DFT results

- monoclinic Li5CuO3 (P2/m): r²SCANh calculated smallest direct band-gap energy Eg,dir 3.15 eV, crystal density 2.78 g cm⁻³, signed distance to the hull of all other phases (positive above) 75 meV/atom
- cubic MoBr3 (molybdenum tribromide) (Pm-3m): r²SCAN+U calculated smallest direct band-gap energy Eg,dir 1.36 eV
- trigonal CoUTiO6 (P312): r²SCAN+U calculated smallest direct band-gap energy Eg,dir 1.72 eV
- rock-salt CsH (Fm-3m): HSE06 calculated smallest direct band-gap energy Eg,dir 3.26 eV [expt.: band gap = 4.4 eV (at zero pressure)]
- NaV2F6 (P-31m): r²SCAN+rVV10 calculated smallest direct band-gap energy Eg,dir 0.55 eV
- cubic Y2ZnSe4 (Fd-3m): HSE06+D3 calculated smallest direct band-gap energy Eg,dir 1.02 eV, crystal density 5.13 g cm⁻³, signed distance to the hull of all other phases (positive above) 80 meV/atom
- Sc2S2ICl (Pmm2): HSE06 calculated smallest direct band-gap energy Eg,dir 2.67 eV
- rhombohedral MnV4O5 (R-3m): r²SCAN+U calculated smallest direct band-gap energy Eg,dir 2.20 eV
- tetragonal CrVMoO6 (P4_2nm): r²SCAN+U calculated smallest direct band-gap energy Eg,dir 0.64 eV
- triclinic Si2I2Br3 (P-1): HSE06 calculated smallest direct band-gap energy Eg,dir 3.38 eV
- monoclinic Sr2InSbO6 (P2_1/c): HSE06 calculated smallest direct band-gap energy Eg,dir 3.69 eV, crystal density 6.33 g cm⁻³, signed distance to the hull of all other phases (positive above) -39 meV/atom [expt.: band gap = 4.2 eV (powder, diffuse reflectance); Sr2InSbO6 (cubic, Fm-3m): density = 6.34 g/cm³]
- RbAuCl2 (I4/mcm): HSE06 calculated smallest direct band-gap energy Eg,dir 4.63 eV
- monoclinic NaCuFe2S4 (P2_1/m): r²SCAN calculated smallest direct band-gap energy Eg,dir 0.83 eV
- rhombohedral Na2TeI6 (R-3): HSE06 calculated smallest direct band-gap energy Eg,dir 2.67 eV
- orthorhombic Tl2SnS3 (Cmc2_1): r²SCAN calculated smallest direct band-gap energy Eg,dir 2.16 eV [expt.: Tl2SnS3 (monoclinic, C2/m): band gap = 1.44 eV]
- tetragonal Mn4CrS5 (I-4): HSE06 calculated smallest direct band-gap energy Eg,dir 2.04 eV